How well do first-principles methods describe sarcopside-type Ni3(PO4)2 (P21/c)?

Volume: calculated: r2SCAN+rVV10 10.43 Å³/atom; DFT (PBEsol) 10.41 Å³/atom; SevenNet-l3i5 (machine-learned potential) 11.02 Å³/atom; PBE+U 11.01 Å³/atom; r2SCAN+U 10.68 Å³/atom; PET-OMat-S (machine-learned potential) 11.02 Å³/atom; r2SCAN+U+rVV10 10.53 Å³/atom | lab: 10.65 Å³/atom (diffraction)
Band gap: calculated: mBJ 4.93 eV; LAK 2.88 eV; LDA+U 3.20 eV; r2SCAN+rVV10 2.74 eV; r2SCAN+U 3.91 eV; HSE06 hybrid DFT 4.96 eV; r2SCAN+U+rVV10 3.92 eV; r2SCAN meta-GGA 2.39 eV; DFT (PBEsol) 0.84 eV | lab: 4.74 eV (powder, diffuse reflectance)
Static dielectric constant: calculated: r2SCAN+U and HSE06 6.35 | lab: 6.23 (polycrystal, microwave resonance near 10 GHz)